Calculated properties

When Ti<sub>5</sub>Nb [Pmmm] is calculated with PBE, the longest Ti–X distance (X = first-shell neighbor) is 3.070 Å. We ran PBE+U on CoZnO2 [P3m1] (P3m1 order with 33% unlike pairs) and found that its total magnetic moment per atom is 0.75 μB per atom. When Cs<sub>2</sub>CrV<sub>4</sub>O<sub>13</sub> [Cm] is calculated with r2SCAN, the maximum spin magnetic moment on a single atom is 1.860 Bohr magnetons. When zinc arsenide [Ia-3] ((001)-plane biaxial strain: -1%) is calculated with PET-OMat-S (machine-learned potential), the volume is 21.0 Å³ per atom. When unstrained Zn3As2 (Pn-3m) is measured, the volume is 19.61 Å³/atom (diffraction). We ran optB88-vdW on InB7N8 [Imm2] (remark: doubtful: it includes the strain energy of another functional's geometry) and found that its formation enthalpy is -0.59 eV/atom. We ran PBEsol on MoGeSi [I4mm] (+0.8% biaxial strain in the (001) plane) (remark: doubtful: the average over energy may be far from the value at the Fermi level itself, and can even change the other way) and found that its DOS within ~0.2 eV of E<sub>F</sub> is 0.117 states/eV per atom. We ran PBEsol on zinc-blende mercury selenide and found that its formation enthalpy is -0.20 eV/atom. When it is measured, the formation enthalpy is -10.35 kcal/mol, or -0.2244 eV/atom (298 K). When CsGaF4 [I-4m2] is calculated with LDA (remark: without LO-TO splitting), the ω<sub>max</sub>(Γ) is 621 cm⁻¹. We ran PBEsol on TiTaSi2 [P4/mmm] and found that its K<sub>0</sub> is 147 GPa. When ordered SrZr<sub>0.5</sub>Hf<sub>0.5</sub>O<sub>3</sub> [P4mm] is calculated with PBEsol, the volume is 13.9 Å³ per atom. We ran PBE on LuYZrTa [Pmm2] (at 8 GPa) and found that its theoretical E<sub>g</sub> is 0.00 eV. When ordered Ge<sub>0.875</sub>Si<sub>0.125</sub> [P3m1] is calculated with PBEsol, the volume is 22.5 Å³ per atom. When corundum-type Ti2O3 [R-3c] (+2% biaxial strain in the (10-10) plane, other dimensions held) is calculated with GFN1-xTB (tight binding), the DOS within ~0.2 eV of E<sub>F</sub> is 1.960 states/eV per atom, the strain-induced change in total energy is 8.660 meV atom⁻¹ and the mean in-plane stress σ<sub>∥</sub> (positive = tensile) is 5.686 GPa. We ran PBE on ordered In<sub>0.5</sub>Al<sub>0.5</sub>P [P3m1] and found that its theoretical E<sub>g</sub> is 1.30 eV. Experiment gives In0.5Al0.5P (alloy, F-43m) a smallest direct gap of 2.61 eV (film, 6e+17 carriers per cm³, p-type cladding layer in laser structure, photoreflectance). We ran WC on TaWCo6 [P-6m2] (remark: doubtful: it includes the strain energy of another functional's geometry) and found that its formation enthalpy is -0.20 eV/atom. We ran PBE on InGaPSb [R3m] and found that its volume is 28.1 Å³ per atom.